{"compound": "Pr4Fe3Sb8", "space_group": "I-42m", "method": "DFT (PBE)", "unit-cell parameter a [Å]": 6.246, "lattice parameter c [Å]": 19.91}
{"compound": "Si₃Ge₂Sn", "space_group": "P3m1, No. 156", "method": "GFN1-xTB (tight binding)", "compression modulus [GPa]": 71}
{"compound": "Ga₃Al₅N₃As₅", "space_group": "Cm, No. 8", "system": "under biaxial strain of +1% in the (100) plane", "method": "PET-OMat-S (machine-learned potential)", "mean atomic volume [A^3/atom]": 19.3}
{"compound": "ScTiCu₂", "space_group": "P4/mmm, No. 123", "method": "DFT (r2SCAN)", "density of states within about 0.2 eV of the Fermi energy [states/eV per atom]": 0.854, "mean Fermi speed [10⁵ m/s]": 2.982, "spin polarization near the Fermi level [%]": 25.72, "largest single-site spin moment (m_max) [μ_B]": 0.473}
{"compound": "RbKAg₂", "space_group": "Fm3̄m, No. 225", "system": "under 2 GPa pressure", "method": "AM05", "density of states within about 0.2 eV of the Fermi energy [states/eV per atom]": 0.145}
{"compound": "ZrTe2", "system": "sheet", "method": "rSCAN", "calculated E_g (direct) [eV]": 1.043}
{"compound": "In₂SbAs", "space_group": "P4̄m2, No. 115", "method": "DFT (PBE)", "remark": "without LO-TO splitting", "highest Γ-point phonon frequency [cm-1]": 191}
{"compound": "Li₂CuIn", "space_group": "Fm3̄m, No. 225", "method": "DFT (PBE)", "mean atomic volume [A^3/atom]": 15.6}
{"compound": "GeSi₄C₅", "space_group": "R3m, No. 160", "system": "under 3 GPa pressure", "method": "rev-vdW-DF2", "calculated E_g [eV]": 0.00}
{"compound": "VNbO₄", "space_group": "Cmmm, No. 65", "method": "DFT (r2SCAN)", "unit-cell parameter a [Å]": 6.507, "cell length b [Å]": 6.603, "ρ [g/cm3]": 5.213, "mean nearest-neighbour distance [Å]": 1.984, "distance from vanadium to the furthest atom in its first coordination sphere [Å]": 2.011}
{"compound": "trigonal tellurium", "space_group": "P3₂21, No. 154", "system": "-1% axial strain in the [11̄00] direction", "measured": "unstrained Te (P3121): volume 34.00 Å³/atom (diffraction)", "method": "optB86b-vdW", "mean atomic volume [A^3/atom]": 33.2}
{"compound": "TiSeTe", "system": "atomically thin sheet, uniaxial Δa/a_0 = +2% at fixed transverse dimensions, with a the shortest lattice vector", "method": "DFT (PBE)", "mean nearest-neighbour distance [Å]": 2.627, "thickness between the outermost atoms [Å]": 3.249, "shortest Ti–X distance (X in the first shell) [Å]": 2.540, "distance from titanium to the furthest atom in its first coordination sphere [Å]": 2.817}
{"compound": "51R-silicon carbide", "measured": "SiC (alpha, wurtzite, P63mc): electron mass 0.6 m_e (300 K)", "method": "DFT (r2SCAN)", "conduction-band effective mass [mₑ]": 0.47}
{"compound": "CdZnO2", "space_group": "P3m1", "system": "+1% uniaxial strain along [0001]", "method": "DFT (PBEsol)", "energy relative to the unstrained structure [meV per atom]": 0.481, "uniaxial stress (+ tensile, − compressive) [GPa]": 1.253}
{"compound": "rhenium nitride tetrachloride", "space_group": "I4, No. 79", "system": "+1.6% axial strain in the [001] direction", "method": "rev-vdW-DF2", "energy relative to the unstrained structure [meV per atom]": 0.985, "uniaxial stress (+ tensile, − compressive) [GPa]": 0.934}
{"compound": "Sr₂ZrNbO₆", "space_group": "I4/m, No. 87", "method": "MACE-MPA-0 (machine-learned potential)", "mean atomic volume [A^3/atom]": 14.0}
{"compound": "CaCuS2", "space_group": "P4/mmm", "method": "DFT (PBEsol)", "ρ [g/cm3]": 3.632, "mean nearest-neighbour distance [Å]": 2.438, "unit-cell parameter a [Å]": 4.547, "lattice parameter c [Å]": 3.710, "avg. NN distance at the S site (2 neighbors) [Å]": 2.273}
{"compound": "TaSbO₅", "space_group": "Pmmm, No. 47", "method": "DFT (PBEsol)", "hole effective mass (harmonic mean over directions) [mₑ]": 1.431, "ΔE relative to the Pmma configuration [meV per atom]": 15.38}
{"compound": "Ce2YO3", "space_group": "P-3m1", "method": "DFT (PBEsol)", "formation energy per atom [eV/atom]": -2.96}
{"compound": "CuNiMn4O8", "space_group": "F-43m", "method": "DFT (PBEsol)", "calculated E_g [eV]": 0.00}
{"compound": "Ru₄Pt₂NiAl₇", "space_group": "P4mm, No. 99", "system": "-1.6% axial strain in the [110] direction", "method": "MACE-MPA-0 (machine-learned potential)", "energy relative to the unstrained structure [meV per atom]": 2.823, "uniaxial stress (+ tensile, − compressive) [GPa]": -4.151}
{"compound": "CdZnSeTe", "space_group": "P3m1, No. 156", "method": "PET-OMAD-S (machine-learned potential)", "wavenumber of the lowest-lying optical phonon at the Brillouin zone centre (negative if imaginary) [cm-1]": 34.36}
{"compound": "Mg2AgSn2", "space_group": "I41/amd", "method": "SevenNet-0 (machine-learned potential)", "remark": "doubtful: it relaxed to a cell whose proportions differ from the given one's by over 8%", "compression modulus [GPa]": 43}
{"compound": "HgAg3", "space_group": "Pm-3m", "method": "PET-OMAD-S (machine-learned potential)", "compression modulus [GPa]": 111}